Computed values

compound & space group & case & experiment & method & remark & result \\
\hline
zinc-blende CdS & F-43m, cubic & - & volume 24.81 Å³/atom (diffraction) & mBEEF & - & V/N 25.8 Å3/atom \\
magnesium zinc selenide (Mg₂Zn₃Se₅) & R3m, rhombohedral & - & - & r2SCAN & - & V/N 24.1 Å3/atom \\
half-Heusler PtTiGe & - & - & - & r2SCAN & without LO-TO splitting & ω_max(Γ) 248 cm-1 \\
Tl2Ga2S3Se & R3m & - & - & HISS & - & calculated band-gap energy 1.09 eV \\
Sn₃Te₂Se & R32, rhombohedral & - & - & PET-OMat-S (machine-learned potential) & - & V/N 31.5 Å3/atom \\
magnesium mercury zinc selenide (Mg₂HgZnSe₄) & P-4m2, tetragonal & - & - & PET-MAD-S 1.6 (machine-learned potential) & - & compression modulus 50 GPa \\
Ti2TaRe3 & P3m1 & - & - & r2SCAN & - & theoretical density 15.00 g/cm^3; mean nearest-neighbor separation 2.687 Å; cell length a 4.392 Å; unit-cell edge length c 5.536 Å; mean radius of the first coordination shell around the rhenium site 2.793 Å \\
Li2LaBiS4 & P2/m & - & - & PBEsol & - & transverse wave speed cT in a polycrystalline solid 2.251 km/s; Debye temperature (elastic) 268.4 K \\
calcium gold copper silicide (CaAuCuSi₂) & F222, orthorhombic & - & - & PBEsol & - & V/N 17.1 Å3/atom \\
beryllium cadmium mercury sulfide (Be₂CdHgS₄) & I-4, tetragonal & - & - & WC & - & calculated band-gap energy 1.78 eV \\
Y3PdZn2 & P4/mmm & - & - & HSE06 & - & lowest ω_opt(Γ) (< 0 if imaginary) 71.30 cm-1 \\
platinum zinc oxide (Pt₃ZnO₆) & Cmmm, orthorhombic & - & - & r2SCAN & - & V/N 11.2 Å3/atom \\
chromium iron iodide (CrFe₂I₆) & C2/m, monoclinic & - & - & r2SCAN & - & net spin moment 1.30 μB per atom \\
CdSrS₂O₈ & P-3m1, trigonal & - & - & HSE06 & - & theoretical density 3.707 g/cm^3; mean nearest-neighbor separation 1.637 Å; cell length a 5.234 Å; unit-cell edge length c 7.402 Å; ⟨d⟩ from the Cd site to its 6 NNs 2.273 Å \\
Nb₃TaC₂N₂ & P3m1, trigonal & - & - & r2SCAN & - & V/N 11.2 Å3/atom \\
HfAu4 & I4/m & +1% uniaxial strain along [001] & - & MS1 & - & DOS near EF (about ±0.2 eV) 0.253 states/eV per atom; energy difference ΔE with respect to the unstrained lattice 0.374 meV per atom; uniaxial tensile stress (negative in compression) 0.716 GPa \\
Sc-W-V compound ScWV₄ & F-43m, cubic & - & - & optB88-vdW & - & lowest ω_opt(Γ) (< 0 if imaginary) 127.4 cm-1 \\
Zr-In-Ga compound ZrInGa₂ & I-4m2, tetragonal & on the lattice of ZrInAl2 & - & PBEsol & - & in-plane ρ0 × λ (⊥ c) 15.78 10⁻¹⁶ Ω m²; bulk resistivity × MFP, c direction 17.19 10⁻¹⁶ Ω m² \\
Cu2MgGeS2Te2 & Fmm2 & - & - & r2SCAN & doubtful & hole conductivity effective mass (directional harmonic mean) 0.337 m0 \\
SnCaK₂GeS₄ & Cm, monoclinic & - & - & r2SCAN & doubtful & hole conductivity effective mass (directional harmonic mean) 0.493 m0 \\
Ni-Ag-Au-In compound Ni₃AgAu₂In₆ & R-3, rhombohedral & +1.5% biaxial strain in the (0001) plane & - & HSE06 & - & DOS near EF (about ±0.4 eV) 0.367 states/eV per atom; energy difference ΔE with respect to the unstrained lattice 3.987 meV per atom; average in-plane stress (tensile positive) 2.183 GPa \\
Ba-Ca-Ag-Zn compound BaCaAg₂Zn₂ & P-3m1, trigonal & - & - & PBEsol & - & V/N 24.3 Å3/atom \\
Ti-Mo-Cu-Ni compound Ti₃MoCuNi & I4/mmm, tetragonal & - & - & CHGNet 0.3.0 (machine-learned potential) & - & V/N 14.6 Å3/atom \\
MgCd4Se3Te2 & R3m & - & - & r²SCAN+D4 & - & calculated band-gap energy 0.81 eV \\